Simulation summary

rutile nickel difluoride (+1.6% (001) biaxial strain, out-of-plane dimension fixed) was studied in HSE06, where its calculated band gap equals 5.92 eV. In the lab, unstrained NiF2 (P42/mnm) shows a band gap of 9.0 eV. Within LDA, In3GaS6 (R3) (-3% isotropic strain within the (0001) plane) is found to have a calculated band gap of 0.23 eV. Within PBE, ScInN2 (P3m1) (-1.5% isotropic strain within the (0001) plane) is found to have a volume of 15.2 Å³ per atom. ZrNbIr2 (Amm2) was studied in PET-OMat-S (machine-learned potential), where its energy of formation equals -0.67 eV per atom. Within PBE, MoMg (Pm-3m) (at the lattice parameters of TiMg) (remark: doubtful) is found to have a largest spin moment on one atom of 1.124 μB. A 2D sheet of WMoS2Se2 (strained +0.8% along both in-plane axes) was studied in PBE (remark: without LO-TO splitting), where its top optical phonon equals 417 cm⁻¹. Cd6S3Se2Te (P3m1) (+0.75% isotropic strain within the (0001) plane) was studied in SevenNet-l3i5 (machine-learned potential), where its volume equals 29.2 Å³ per atom. Within PBEsol, Ba2ZrPbO6 (P4/mmm) (+2.4% isotropic strain within the (001) plane) (remark: without LO-TO splitting) is found to have a top optical phonon of 717 cm⁻¹. Na2TaNbAs4 (C2/m) was studied in PET-OMat-S (machine-learned potential) (remark: doubtful: it relaxed to a cell whose proportions differ from the given one's by over 8%), where its shear modulus (Hill average) equals 16.77 GPa and its Young's modulus (Hill average) equals 44.74 GPa. Ni2CuInSb (P3m1) was studied in r2SCAN, where its density of states within about 0.2 eV of the Fermi level equals 0.337 states/eV per atom. Within PBEsol, MnP-type FeAs (Pnma) (remark: doubtful) is found to have a density of states within about 0.2 eV of the Fermi level of 0.339 states/eV per atom. Ba2BiSbO6 (Fm-3m) was studied in HSE06@PBE, where its calculated smallest direct gap equals 3.972 eV. cubic perovskite lead titanium oxide was studied in HSE06, where its calculated band gap equals 2.71 eV. liberite (lithium beryllium silicate) (under uniaxial strain of +0.75% in the [010] direction) was studied in PBEsol, where its calculated band gap equals 5.92 eV. Within rev-vdW-DF2, rock-salt RbH (Fm-3m) is found to have a volume of 26.7 Å³ per atom. As measured, it has a volume of 27.35 Å³/atom (298 K, diffraction). LuNbSe4 (P-6m2) (+0.5% isotropic strain within the (0001) plane) was studied in PBE+D3(BJ), where its lattice constant a equals 3.545 Å, its lattice constant c equals 12.93 Å, its density equals 6.888 g/cm³, its mean distance to the nearest neighbour equals 2.698 Å, its shortest distance from Nb to its first shell of neighbours equals 2.625 Å and its longest distance from Nb to its first shell of neighbours equals 2.625 Å.